Simulation summary

Q: What does PET-OMat-S (machine-learned potential) give for hexagonal BeSiN2 (space group P-6m2, #187)?
A: The mean atomic volume is 10 Å3/atom.
In experiments on BeSiN2 (Pna21), the volume is 8.36 Å³/atom (diffraction).

Task: estimate the DFT-PBEsol result for rhombohedral Li4PCl (space group R-3m, #166) (under biaxial strain of -3% in the (0001) plane).
Answer: mean atomic volume 17 Å3/atom

Task: estimate the PBE+U result for orthorhombic MnAgCsO3 (space group Cmcm, #63).
Answer: mean atomic volume 16 Å3/atom

Q: What does PET-MAD-S 1.6 (machine-learned potential) give for trigonal SiC (space group P3m1, #156)?
A: The mean atomic volume is 10 Å3/atom.
In experiments on SiC (24-layer polytype, R3m), the volume is 10.37 Å³/atom (diffraction).

Q: What does r2SCAN+rVV10 give for TiMo2Co2Si3 (space group Cmcm) (at 4 GPa)?
A: The mean atomic volume is 13 Å3/atom.

Q: What does revPBE give for tetragonal CuNaSe (space group P4/nmm, #129)?
A: The mean atomic volume is 20 Å3/atom.
As measured, it has a volume of 19.11 Å³/atom (diffraction).

Q: What does DFT-r2SCAN give for BaSrPt2O6 (space group P-6m2) (at 2.5 GPa)?
A: The mean atomic volume is 14 Å3/atom.

Q: What does DFT-PBEsol give for La2Ru3Fe3Si4 (space group P2/m)?
A: The mean atomic volume is 15 Å3/atom.

Q: What does SevenNet-l3i5+D3(BJ) (machine-learned potential) give for orthorhombic Ti2PbSrO6 (space group Amm2, #38) (under biaxial strain of -1% in the (001) plane)?
A: The mean atomic volume is 12 Å3/atom.

Q: What does DFT-PBEsol give for tetragonal Nb2CaPbO6 (space group P4/mmm, #123)?
A: The mean atomic volume is 13 Å3/atom.

Q: What does MACE-MPA-0 (machine-learned potential) give for rock-salt HfC (space group Fm-3m, #225) (external pressure of 15 GPa)?
A: The mean atomic volume is 12 Å3/atom.

Task: estimate the PET-OMAD-S (machine-learned potential) result for SiGe2N4 (space group P21/m) (+1.5% biaxial strain in the (001) plane).
Answer: mean atomic volume 12 Å3/atom

Task: estimate the MACE-MPA-0 (machine-learned potential) result for trigonal NbMoN (space group P3m1, #156).
Answer: mean atomic volume 13 Å3/atom

Q: What does DFT-PBE give for trigonal HgCdTe2 (space group P3m1, #156) (P3m1 ordering, 38% unlike pairs)?
A: The mean atomic volume is 37 Å3/atom.

Q: What does DFT-PBE give for cubic BiK3?
A: The mean atomic volume is 41 Å3/atom.
Experiment gives BiK3 (P63/mmc) a volume of 45.17 Å³/atom (diffraction).

Q: What does PET-OMat-S (machine-learned potential) give for rhombohedral Hf2V4C5 (space group R-3m, #166)?
A: The mean atomic volume is 12 Å3/atom.

Q: What does DFT (LDA) give for trigonal Ga4TeSeS2 (space group P3m1, #156) (under biaxial strain of +0.8% in the (0001) plane)?
A: The mean atomic volume is 24 Å3/atom.

Task: estimate the PET-OMat-S (machine-learned potential) result for Heusler compound Ru2CrSi (remark: not the ground state).
Answer: mean atomic volume 13 Å3/atom

Q: What does DFT-PBE give for CoNiAl2 (space group Cmcm)?
A: The mean atomic volume is 12 Å3/atom.

Q: What does DFT-PBEsol give for CaCu2Ge2 (space group I4/mmm)?
A: The mean atomic volume is 17 Å3/atom.

Q: What does DFT-PBEsol give for GeO2 (space group Ima2)?
A: The mean atomic volume is 19 Å3/atom.
Measurements on GeO2 (P42/mnm) find a volume of 9.20 Å³/atom (diffraction).

Task: estimate the PET-OMat-S (machine-learned potential) result for trigonal ZrHfCN (space group P3m1, #156) ([1-100] axis strained uniaxially by +2.4%).
Answer: mean atomic volume 13 Å3/atom

Q: What does SevenNet-l3i5 (machine-learned potential) give for cubic Sc4ZnCdO8 (space group F-43m, #216)?
A: The mean atomic volume is 13 Å3/atom.

Task: estimate the DFT (LDA) result for orthorhombic Ru2SrCaO6 (space group Amm2, #38).
Answer: mean atomic volume 11 Å3/atom